Crystal; Space group; System; experimental value; Method; Remark; Enthalpy of formation [eV per atom]
Li3PSe3S; Cm; -; -; PBE+D3(BJ); -; -0.82
thortveitite-type Mg2As2O7; C2/m; -; -; DFT (PBE); -; -1.84
Zr₂VN₃; P-3m1; -; -; DFT-LDA; doubtful: it includes the strain energy of another functional's geometry; -1.93
SnPt₂S₂Te₂Se₂; -; two-dimensional structure; -; DFT-LDA; -; -0.35
Zn5S2Se2Te; I-4m2; -; -; PBE+D3(BJ); doubtful: it includes the strain energy of another functional's geometry; -0.68
CrMoCN; P-6m2; -; -; PET-OMat-S (machine-learned potential); -; -0.27
GaAlWO₆; P-42₁m; -; -; DFT-LDA; doubtful: it includes the strain energy of another functional's geometry; -2.63
InGa5Al2Se8; P3m1; -; -; PBE+D3; doubtful: it includes the strain energy of another functional's geometry; -0.64
H₂Zn₄AsPO₁₀; P1; -; -; PBE+D3(BJ); doubtful: it includes the strain energy of another functional's geometry; -1.55
ordered In₀.₇₅Ga₀.₂₅Te; I-42m; -; -; r2SCAN meta-GGA; -; -0.37
silicon(IV) sulfide; P3₂21; -; SiS2 (Ibam): formation enthalpy = -250 kJ/mol (298 K, thermochemical tables); WC; doubtful: it includes the strain energy of another functional's geometry; -0.56
ordered Ge₁.₅Si₁.₅N₄; R-3m; -; -; DFT (PBEsol); -; -0.69